rhombohedral Be₂Cd₂SeTe₃ in R3m, No. 160 by PET-MAD-S 1.6 (machine-learned potential) (remark: without LO-TO splitting) → highest zone-center phonon frequency 516 cm-1
AgCu2Sn in Pmn21 by PET-OMAD-S (machine-learned potential) → volume 15.3 Å³/atom
monoclinic GeO₆Si₂ in C2, No. 5, +1.2% biaxial strain in the (001) plane by PBEsol → energy relative to the unstrained cell 0.626 meV/atom, mean in-plane stress, positive in tension 0.877 GPa
tetragonal BiO₆Pb₂Sb in P4/mmm, No. 123, at 4 GPa by PBE → volume 15.4 Å³/atom
rhombohedral F₄InNa in R3̄m, No. 166 by SevenNet-0 (machine-learned potential) → formation energy -2.57 eV/atom
monoclinic Fe₄GeK₂O₉ in C2, No. 5 by PBE+U → lattice constant a 8.617 Å, lattice constant b 13.76 Å, lattice constant c 6.117 Å, β of the conventional cell 134.0 °
tetragonal NbO₄Ti in I4₁md, No. 109 by PET-OMat-S (machine-learned potential) → volume 11.6 Å³/atom
CoNbTe₂, two-dimensional (2D) nanosheet, -1% biaxial strain in its plane by r2SCAN → work function 4.50 eV
monoclinic GePdPt₃Si₃ in Pm, No. 6, +1% biaxial strain in the (010) plane, other dimensions held by rev-vdW-DF2 → density of states within about 0.2 eV of the Fermi level 0.263 states/eV per atom, energy relative to the unstrained cell 3.324 meV/atom, mean in-plane stress, positive in tension 3.267 GPa
cubic NaTl in Fd3̄m, No. 227 by PBEsol → formation energy -0.14 eV/atom; vs lab value: formation enthalpy = -37.6 kJ/mol, or -0.195 eV/atom (B32)
willemite-II N₄Si₃, at 15 GPa by LDA (remark: doubtful: it includes the strain energy of another functional's geometry) → enthalpy relative to the P63/m structure 5.820 meV/atom
tetragonal Sc₂SiZn in P4/mmm, No. 123, at 4.5 GPa by AM05 → calculated band gap 0.00 eV
tetragonal O₂Si in I4₁/amd, No. 141 by LDA → formation energy -3.06 eV/atom; vs lab value: O2Si (α quartz, P3121): formation enthalpy = -910 kJ/mol (298 K)
trigonal MgO₂Zn in P3m1, No. 156 by PBE → lowest optical phonon at the zone centre (negative if imaginary) 129.6 cm⁻¹
Ga2SbBN4 in P-6m2, on the lattice of Ga2AlBN4 by rev-vdW-DF2 → mean distance to the nearest neighbour 1.772 Å, mean distance from the Sb site to its 3 nearest neighbours 1.767 Å
InAl3O6 in R-3, on the lattice of GaAl3O6 by SevenNet-l3i5 (machine-learned potential) → shear modulus (Hill average) 119.2 GPa, Young's modulus (Hill average) 305.5 GPa, elastic constant C11 482.6 GPa, elastic constant C12 197.0 GPa, elastic constant C13 108.1 GPa, elastic constant C33 357.1 GPa
YCu2GaO4 in P-3m1, on the lattice of ScCu2GaO4 by MACE-MPA-0 (machine-learned potential) → shear modulus (Hill average) 24.18 GPa, Young's modulus (Hill average) 69.37 GPa, elastic constant C11 204.6 GPa, elastic constant C12 124.5 GPa, elastic constant C13 149.1 GPa, elastic constant C33 442.2 GPa
wurtzite SZn in P6₃mc, No. 186, -0.5% uniaxial strain along [0001] by PBE (remark: without LO-TO splitting) → highest zone-center phonon frequency 324 cm-1; vs lab value: unstrained SZn (F-43m): highest zone-centre phonon = 277.5 cm⁻¹ (16 K, Raman scattering)
orthorhombic MnN₂Si in Pna2₁, No. 33, +0.5% biaxial strain in the (010) plane by r2SCAN → longest distance from N to its first shell of neighbours 1.752 Å, strain normal to the (010) plane -0.427 %
monoclinic Pt₃Te₈V in P2/m, No. 10 by PBE+D3(BJ) → formation energy -0.33 eV/atom
monoclinic Ge₄S₂SeTe in C2/m, No. 12 by LDA → volume 21.3 Å³/atom
monoclinic HfIrSi₄Ti₂ in Pm, No. 6, -1.2% biaxial strain in the (001) plane by r2SCAN → density of states within about 0.2 eV of the Fermi level 0.456 states/eV per atom, energy relative to the unstrained cell 3.183 meV/atom, mean in-plane stress, positive in tension -2.663 GPa
monoclinic CSi in Cm, No. 8 by Tersoff (force field) → volume 10.7 Å³/atom; vs lab value: CSi (R3m): volume = 10.33 Å³/atom (diffraction)
BaNbAsO6 in P312 by SCAN → hole mass (harmonic mean over directions) 1.537 m_e
tetragonal Ge₂SSe in P4/mmm, No. 123 by PET-OMat-S (machine-learned potential) → elastic constant C44 20.92 GPa, Poisson's ratio (Hill average) 0.286, longitudinal speed of sound in a polycrystal 4.812 km/s, transverse speed of sound in a polycrystal 2.635 km/s, elastic Debye temperature 314.5 K
rhombohedral Cu₃LiO₂ in R3̄m, No. 166 by PBEsol → bulk modulus 96 GPa
rhombohedral BiLiO₃ in R3̄c, No. 167 by HSE06@PBE → calculated smallest direct gap 1.545 eV; vs lab value: BiLiO3 (Pccn): optical gap = 1.7 eV (diffuse reflectance)
trigonal HfIn₂Si₂Zr in P3̄m1, No. 164 by SevenNet-l3i5 (machine-learned potential) (remark: without LO-TO splitting) → highest zone-center phonon frequency 220 cm-1
trigonal LuO₃Y in P3m1, No. 156 by PBE → hole mass (harmonic mean over directions) 0.838 m_e, shear modulus (Hill average) 40.44 GPa, Young's modulus (Hill average) 111.1 GPa, elastic constant C11 251.3 GPa, elastic constant C12 144.3 GPa, elastic constant C13 95.65 GPa
monoclinic Ge₂NiPt₃Si₂ in Pm, No. 6 by PET-OMat-S (machine-learned potential) → volume 15.3 Å³/atom
In4AlN3Sb2 in R3m by PBE (remark: doubtful) → density of states within about 0.2 eV of the Fermi level 0.234 states/eV per atom
orthorhombic As₃GaIn₃N in Pmm2, No. 25 by MACE-MPA-0 (machine-learned potential) → elastic Debye temperature 231.3 K